First-principles data

C₁₀H₄Bi₂S₂ [P2₁/c, #14], (001) biaxial strain, ε_∥ = +2%, ε_⊥ = 0
functional: rVV10
density of states within about 0.4 eV of the Fermi energy: 0.115 states/eV per atom
energy relative to the unstrained structure: 2.307 meV/atom
mean in-plane stress σ_∥ (positive = tensile): 1.224 GPa

Ru₂TaVO₈ [Imm2, #44]
functional: r²SCAN+SOC
density of states within about 0.4 eV of the Fermi energy: 0.424 states/eV per atom

Zn₃SeTe₂ [C2/c, #15]
functional: PBEsol
density of states within about 0.4 eV of the Fermi energy: 0.371 states/eV per atom

MgRhF6 [P-3]
functional: mBEEF
density of states within about 0.4 eV of the Fermi energy: 0.745 states/eV per atom
spin polarisation of the electronic states near the Fermi level: -18.42 %
highest spin magnetic moment among all atomic sites: 0.628 Bohr magnetons

Pt₃AuBi₈ [R-3, #148], same cell size and shape as Pt₃AuSb₈
functional: BEEF-vdW
density of states within about 0.4 eV of the Fermi energy: 0.337 states/eV per atom

TaZr₂SiGe [Pmc2₁, #26]
functional: r2SCAN
density of states within about 0.4 eV of the Fermi energy: 0.450 states/eV per atom

Re13Fe3 [Amm2]
functional: vdW-DF2
density of states within about 0.4 eV of the Fermi energy: 0.984 states/eV per atom
spin polarisation of the electronic states near the Fermi level: -5.29 %
highest spin magnetic moment among all atomic sites: 0.824 Bohr magnetons

Ru₆Al₄SiGe [C2/m, #12], ε_[100] = -0.5%, uniaxial
functional: r2SCAN
density of states within about 0.4 eV of the Fermi energy: 0.538 states/eV per atom
energy relative to the unstrained structure: 0.355 meV/atom
axial stress under uniaxial loading (tensile positive): -1.652 GPa

HfTi2Zn2Al2 [C2/m], +1.5% biaxial strain in the (001) plane
functional: WC
density of states within about 0.4 eV of the Fermi energy: 0.769 states/eV per atom

Ge₄Si₅C₃ [Cm, #8], 4 GPa
functional: GFN1-xTB (tight binding)
density of states within about 0.4 eV of the Fermi energy: 0.425 states/eV per atom

ZrTi₂PdNi₃P₄ [Pm, #6]
functional: HSE06
density of states within about 0.4 eV of the Fermi energy: 0.223 states/eV per atom

LaCr₄Se₈ [R-3m, #166], spin-paired calculation
functional: OFR2
density of states within about 0.4 eV of the Fermi energy: 1.553 states/eV per atom

PdPt₃Se₈ [R-3, #148], under biaxial strain of +0.8% in the (0001) plane
functional: PBEsol
density of states within about 0.4 eV of the Fermi energy: 0.593 states/eV per atom
energy relative to the unstrained structure: 1.162 meV/atom
mean in-plane stress σ_∥ (positive = tensile): 1.175 GPa

Cu9In2Ge [P4/mmm], +1% biaxial strain in the (110) plane
functional: r2SCAN
density of states within about 0.4 eV of the Fermi energy: 0.295 states/eV per atom
energy relative to the unstrained structure: 1.844 meV/atom
mean in-plane stress σ_∥ (positive = tensile): 2.188 GPa

Hf₃TiSe₈ [R-3m, #166], same cell size and shape as Hf₃TiS₈
functional: rev-vdW-DF2
density of states within about 0.4 eV of the Fermi energy: 0.215 states/eV per atom
G_VRH: 25.94 GPa
Young's modulus (Voigt–Reuss–Hill average): 69.01 GPa
C11: 135.9 GPa
C12: 41.24 GPa
C13: 39.41 GPa

Nb₃Ru₅Ni₄ [Pmmm, #47], (100) biaxial strain, ε_∥ = -3%, ε_⊥ = 0
functional: r2SCAN
density of states within about 0.4 eV of the Fermi energy: 0.724 states/eV per atom
energy relative to the unstrained structure: 47.77 meV/atom
mean in-plane stress σ_∥ (positive = tensile): -20.55 GPa

SnPt₃Te₈ [P-3m1, #164], under biaxial strain of +1% in the (0001) plane
functional: HSE06+D3(BJ)
density of states within about 0.4 eV of the Fermi energy: 0.279 states/eV per atom

Cu₅Al₆ [Immm, #71]
functional: PBEsol+SOC
density of states within about 0.4 eV of the Fermi energy: 0.275 states/eV per atom

Zr₄GaB [P4/mcc, #124], same cell size and shape as Ta₄GaB
functional: r2SCAN
remark: doubtful: the average over energy may be far from the value at the Fermi level itself, and can even change the other way
density of states within about 0.4 eV of the Fermi energy: 0.785 states/eV per atom

Zr₄In₂AlGa [Cmmm, #65], under biaxial strain of +1% in the (001) plane
functional: HSE06
density of states within about 0.4 eV of the Fermi energy: 0.511 states/eV per atom
energy relative to the unstrained structure: 2.663 meV/atom
mean in-plane stress σ_∥ (positive = tensile): 2.130 GPa

MgTi₂O₄ [Cmcm, #63], under biaxial strain of +3% in the (001) plane
functional: MS-B86bl
density of states within about 0.4 eV of the Fermi energy: 0.456 states/eV per atom

Pb₄Fe₃O₈Cl [P4/mmm, #123], 3 GPa
functional: PBEsol
density of states within about 0.4 eV of the Fermi energy: 0.409 states/eV per atom
spin polarisation of the electronic states near the Fermi level: -67.05 %
highest spin magnetic moment among all atomic sites: 3.479 Bohr magnetons
measured: Pb4Fe3O8Cl (P4/mmm): ordered moment = 3.94 μB (for Fe, at 10 K, by neutron diffraction, on a powder)

Sn2C13Si [P3m1]
functional: r2SCAN
density of states within about 0.4 eV of the Fermi energy: 0.131 states/eV per atom

NpSn₃ [P4/mmm, #123]
functional: MGGAC
density of states within about 0.4 eV of the Fermi energy: 0.487 states/eV per atom
highest spin magnetic moment among all atomic sites: 3.800 Bohr magnetons
measured: NpSn3 (Pm-3m): ordered moment = 0.28 μB (for Np)